CaMg₀.₂₅Co₀.₇₅Si₂O₆ (C2/c), random-alloy phase by r2SCAN+U -> volume 11 Å³/atom
rock-salt ScS by r2SCAN meta-GGA -> volume 18 Å³/atom; vs measured: volume = 17.23 Å³/atom (diffraction)
Hf₄ZrC₄ (hafnium zirconium carbide) (I4/m) by r2SCAN meta-GGA -> volume 14 Å³/atom
MoC0.5P0.5 (P-6m2), random alloy by r2SCAN meta-GGA -> volume 12 Å³/atom
FeSbTe (P2₁/c) by r2SCAN meta-GGA -> volume 21 Å³/atom
Sr₀.₈₉₂Ca₀.₁₀₈O (Fm-3m), random-alloy phase by r2SCAN meta-GGA -> volume 17 Å³/atom
Zn₀.₅Cd₀.₅SnAs₂ (I-42d), random-alloy phase by r2SCAN+rVV10 -> volume 26 Å³/atom
Al₆C₃N₂ (R-3m) by r2SCAN meta-GGA -> volume 11 Å³/atom; vs measured: volume = 11.08 Å³/atom (diffraction)
V₀.₅Ti₁.₅GeC (P6₃/mmc), random-alloy phase by r2SCAN meta-GGA -> volume 13 Å³/atom
ZnS₀.₀₆₇O₀.₉₃₃ (P6₃mc), random-alloy phase by r2SCAN meta-GGA -> volume 12 Å³/atom
Pb₀.₃₇₁Ge₀.₆₂₉Te (R3m), random-alloy phase by r2SCAN+rVV10 -> volume 30 Å³/atom
β-GdH₂ by r2SCAN meta-GGA -> volume 12 Å³/atom; vs measured: volume = 12.43 Å³/atom (diffraction)
MgNb3O8 (Cm) by r2SCAN meta-GGA -> volume 13 Å³/atom
Sr₂P₂S₆ (P2₁/c) by r2SCAN meta-GGA -> volume 24 Å³/atom
FeAsS (P21/c) by r2SCAN meta-GGA -> volume 14 Å³/atom; vs measured: volume = 14.62 Å³/atom (diffraction)
double perovskite MoZnSr₂O₆ (I4/m) by r2SCAN meta-GGA -> volume 12 Å³/atom; vs measured: volume = 12.46 Å³/atom (diffraction)
BiRu2O6 (P-31m) by r2SCAN meta-GGA -> volume 13 Å³/atom
Y4CO (P2/m) by r2SCAN+rVV10 -> volume 21 Å³/atom
SrTa4O11 (P6322) by r2SCAN meta-GGA -> volume 13 Å³/atom; vs measured: volume = 13.05 Å³/atom (295 K, diffraction)
Y₃BiO₇ (yttrium bismuth oxide) (P-1) by r2SCAN meta-GGA -> volume 14 Å³/atom
RbHg₂NpBr₈ (rubidium mercury neptunium bromide) (P-1) by r2SCAN+rVV10 -> volume 35 Å³/atom
NiNb₂Se₂S₄ (C2/m) by r2SCAN+rVV10 -> volume 20 Å³/atom
GdNb₀.₃₇₅Ta₀.₆₂₅O₄ (C2/c), random-alloy phase by r2SCAN meta-GGA -> volume 13 Å³/atom
La1.5Gd0.5O3 (Ia-3), random alloy by r2SCAN meta-GGA -> volume 18 Å³/atom
CdSe0.371S0.629 (F-43m), random alloy by r2SCAN+rVV10 -> volume 26 Å³/atom
SrPbBr₄ (strontium lead bromide) (P2/m) by r2SCAN+rVV10 -> volume 36 Å³/atom
Sr2Ni (C2/m) by r2SCAN+rVV10 -> volume 35 Å³/atom
AlVO₄ (aluminum vanadium oxide) (I-4) by r2SCAN meta-GGA -> volume 20 Å³/atom
Zr₅Pt₂.₂₅Sb₀.₇₅ (P6₃/mcm), random-alloy phase by r2SCAN meta-GGA -> volume 21 Å³/atom
Y₀.₅Sc₀.₅VO₄ (I4₁/amd), random-alloy phase by r2SCAN meta-GGA -> volume 13 Å³/atom
Ba2Ni3 (P-3m1) by r2SCAN+rVV10 -> volume 27 Å³/atom
Zn2SiO4 (R-3) by r2SCAN meta-GGA -> volume 12 Å³/atom; vs measured: volume = 12.42 Å³/atom (diffraction)